With DFT (PBEsol), we obtain for SrCd3F8 (space group Pm-3m) a static k value of 8.2. With DFT (PBEsol), we obtain for GeSi3O8 (space group Immm) (-1.5% isotropic strain within the (001) plane) a static k value of 11.4. Calculations on rock salt sodium bromide with PBEsol+D3(BJ) yield a static k value of 5.8. Experiment gives NaBr (Fm-3m) a static permittivity of 5.99 (NaCl structure). With DFT (PBE), we obtain for barium oxide (BaO) (space group P4/nmm) a static k value of 17.3. When BaO (cubic) is measured, the static permittivity is 34 (at 1 MHz). With DFT (PBEsol), we obtain for Sc5AlN6 (space group P-6m2) a static k value of 26.2. Calculations on Zn2SSe (space group P-4m2) with DFT (PBE) yield a static k value of 10.1. With DFT (PBE), we obtain for MgZnO2 (space group P3m1) a static k value of 7.9. With DFT (PBE), we obtain for α-cristobalite silica (space group P41212) (ε_[110] = -2%, uniaxial) a static k value of 4.0. In the lab, unstrained SiO2 (cristobalite, P41212) shows a static permittivity of 3.81 (ceramic, microwave frequency). With DFT (r2SCAN), we obtain for cubic zirconia (space group Fm-3m) (external pressure of 6 GPa) a static k value of 34.4. In experiments on ZrO2 (cubic, Fm-3m) at ambient pressure, the static permittivity is 27.2. Calculations on SnGe2Si3N8 (space group Pm) (ε_[001] = -1%, uniaxial) with DFT (PBE) yield a static k value of 10.3. Calculations on rock-salt CsCl (space group Fm-3m) (at 3 GPa) with DFT (PBEsol) yield a static k value of 4.9. Experiment gives CsCl (phase not stated) at ambient pressure a static permittivity of 7.2 (single crystal, low frequency). With DFT (PBEsol), we obtain for hexagonal barium hydride a static k value of 21.3. With DFT (PBE), we obtain for cotunnite-type calcium hydride (space group Pnma) a static k value of 11.7. Calculations on rock salt barium selenide (space group Fm-3m) with DFT (r2SCAN) yield a static k value of 12.3. In the lab, it shows a static permittivity of 10.7. Calculations on calcium chloride (CaCl2) (space group Fm-3m) (+3% isotropic strain within the (001) plane) with AM05 yield a static k value of 13.9. Experimentally, unstrained CaCl2 (deformed rutile, Pnnm) has a static permittivity of 10.5. With DFT (PBEsol), we obtain for HZO (HfZrO4) (space group P-4m2) (+1.5% isotropic strain within the (001) plane) a static k value of 151.7. When Hf0.5Zr0.5O2 (orthorhombic Pca2_1 (ferroelectric), Pca21) is measured, the static permittivity is 32 (film, 10 nm, 300 K, capacitance-electric field measurement).